Calculated properties

| formula | symmetry | case | experiment | method | remark | result |
|---|---|---|---|---|---|---|
| tetragonal Ag2 K2 Pd1 Te3 | #129 | - | - | r2SCAN+rVV10 | - | volume 28.0 Å³ per atom |
| cubic C1 Ni1 Ru1 Ta4 | #216 | - | - | DFT (r2SCAN) | - | formation energy -0.47 eV per atom |
| Zr4Mn3Fe3Co2 | P-6m2 | - | - | DFT (r2SCAN) | - | density 7.29 g/cm³; cohesive energy 4.86 eV/atom; states at Fermi level 0.474 per eV per atom |
| triclinic Cs1 Hf2 In1 O12 Rb3 Sb1 Zr1 | #1 | - | - | G0W0 with spin-orbit coupling | - | computed band gap 4.82 eV |
| trigonal As17 Ni20 Te8 | #164 | - | - | DFT (r2SCAN) | - | computed band gap 0.00 eV |
| ScInSiO5 | Pnma | - | - | hybrid DFT (HSE06) | - | computed least direct gap 4.97 eV; computed band gap with spin-orbit coupling 4.74 eV; density 5.24 g/cm³; energy above competing phases 121 meV/atom |
| LaNb4C4 | I4/m | - | - | DFT (r2SCAN) | - | computed band gap 0.00 eV |
| Sr32PbGe7N32 | C2 | - | - | r2SCANh | - | computed band gap 1.89 eV |
| tetragonal ordered Ta₀.₅Nb₀.₅ | #129 | (1 0 1) facet | - | DFT (r2SCAN) | - | surface energy 2.59 J/m² |
| monoclinic Bi1 N1 O4 | #14 | (1 0 0) facet | - | HSE06, as a correction to r2SCAN+rVV10 | - | ionisation energy by HSE06 8.16 eV; electron affinity by HSE06 at the most stable face 4.19 eV |
| CrVO4-type GaPO₄ | #63 | - | GaPO4 (P3121): band gap = 7.1 eV | hybrid DFT (HSE06) | - | computed least direct gap 5.58 eV |
| monoclinic B7 F64 Fe1 Sb8 | #6 | (0 1 0) facet | - | r2SCAN+rVV10 | - | surface energy 0.14 J/m² |
| tetragonal Al8 Nb3 Ti1 | #99 | - | - | DFT (r2SCAN) | - | volume 16.0 Å³ per atom |
| hexagonal ordered MgSe₀.₅S₀.₅ | #187 | Li substituting for Mg | - | the study of a defect (r2SCAN, against HSE06's band edges, with one trapped carrier's self-interaction removed) | - | defect's formation energy in mid-gap, under the growth that favours it -0.75 eV |
| NaMgZnBeScSe5 | P1 | - | - | hybrid DFT (HSE06) | - | computed least direct gap 2.33 eV |
| tetragonal In1 Na1 Ta2 | #129 | - | - | DFT-PBEsol | - | bulk modulus 41 GPa |
| orthorhombic Cd6 Hg3 Li2 Se8 Sn1 Te4 | #16 | - | - | r2SCAN+rVV10 | - | density 5.96 g/cm³; cohesive energy 2.59 eV/atom |
| hexagonal Mo2 N1 Os2 | #194 | - | - | DFT (r2SCAN) | - | density 15.28 g/cm³; energy above competing phases -28 meV/atom; cohesive energy 6.73 eV/atom; states at Fermi level 0.49 per eV per atom |
| cubic ordered Cd₀.₅Zn₀.₅In₂Se₂S₂ | #216 | (1 1 0) facet | - | r2SCAN+rVV10 | may be polar | surface energy 0.65 J/m² |
| Co3Ni2AuTe2 | P3m1 | - | - | DFT (r2SCAN) | the magnetic order is undecided | magnetic moment 0.92 μB per atom |
| tetragonal Ir3 Nb1 Ti1 | #107 | - | - | DFT (r2SCAN) | - | volume 15.2 Å³ per atom |
| tetragonal ordered LiBaMgAlGe₀.₅Si₀.₅N₄ | #81 | - | - | an estimate of Ce³⁺'s light (r2SCAN+U ΔSCF and a learned potential's force constants, scaled to measurement) | - | estimated energy of Ce³⁺'s 5d-4f emission 1.62 eV |
| trigonal Mo12 O48 Sb1 V1 Zr4 | #143 | - | - | r2SCAN+rVV10 | - | formation energy -2.35 eV per atom |
| orthorhombic Ga3 Li2 Mg6 Na1 Te12 | #31 | - | - | r2SCAN+rVV10 | - | bulk modulus 33 GPa |